Computed values

r2SCAN+rVV10 predicts that Ca$_2$NbO$_3$N (space group P2$_1$2$_1$2$_1$, #19) has a volume of 13.4 Å³/atom. rev-vdW-DF2 predicts that Li$_3$PbF$_6$ (space group R3, #146) has a volume of 11.3 Å³/atom. r2SCAN+rVV10 gives RbBiCl$_2$F$_2$ (space group Cmcm, #63) a volume of 22.7 Å³/atom. When PbTiO3 (P4mm) is measured, the volume is 12.68 Å³/atom (298 K, diffraction). r2SCAN+rVV10 predicts that tetragonal PbTiO3 (space group P4mm) has a volume of 12.7 Å³/atom. Experimentally, CsNbB2O6 (Pmn21) has a volume of 14.58 Å³/atom (diffraction). r2SCAN+rVV10 gives CsNbB$_2$O$_6$ (space group Pmn2$_1$, #31) a volume of 14.5 Å³/atom. HSE06+D3 gives PtSbAs (space group P2$_1$3, #198) a volume of 19.3 Å³/atom. r2SCAN+rVV10 gives LaAl$_3$ (space group Pm-3m, #221) (spin-restricted) a volume of 21.7 Å³/atom. r2SCAN predicts that KHgAsO$_4$ (space group Fdd2, #43) has a volume of 15.2 Å³/atom.